r²SCAN run on CaScNi2As2 in P-3m1, same cell size and shape as CaYNi2As2 (remark: doubtful) finished: ρc (phonon-limited, 300 K) = 812.1 uOhm cm
HSE06+D3(BJ) run on tetradymite-type Hf2PTe2 finished: ΔEf = -1.2 eV atom⁻¹
r²SCAN run on hafnium tin carbide MAX phase in P6_3/mmc finished: min. optical phonon freq. at Γ (imag. as negative) = 53.24 cm^-1
GGA-PBEsol run on Al2BP2As in P3m1, (0001) in-plane biaxial strain of +1% finished: E(ε) − E(0) = 2.155 meV/atom, ⟨σ∥⟩ (tension positive) = 1.894 GPa
r2SCAN+rVV10 run on MgB2GeO6 in R-3, (11-20) in-plane biaxial strain of +3% finished: E(ε) − E(0) = 16.29 meV/atom, ⟨σ∥⟩ (tension positive) = 9.469 GPa
GGA-PBEsol run on CaCuSi3 in I4mm finished: atomic volume = 17 Å^3/atom
SOGGA run on TaPd2 in Cmcm finished: atomic volume = 15 Å^3/atom [observed: TaPd2 (Immm): volume = 15.36 Å³/atom (diffraction)]
PET-OMat-S (machine-learned potential) run on V2Fe in Fmmm finished: atomic volume = 12 Å^3/atom
r²SCAN run on BaCu2O3 in Cmmm finished: ΔEf = -1.5 eV atom⁻¹
GGA-PBEsol run on LaRu2GeP in I4mm, same cell size and shape as SrRu2GeP finished: e-ph resistivity at 300 K (I ∥ ab) = 48.24 uOhm cm, ρc (phonon-limited, 300 K) = 15.33 uOhm cm, λep = 0.406, electron MFP at 300 K = 6.241 nm
r2SCAN-L run on HfCoNiSi3 in R3m, at 4 GPa finished: electronic DOS in a window of about ±0.2 eV centered on the Fermi energy = 0.328 states/eV per atom
HSE run on EuAg2GaGe in I4mm finished: net spin moment = 1.4 μB per atom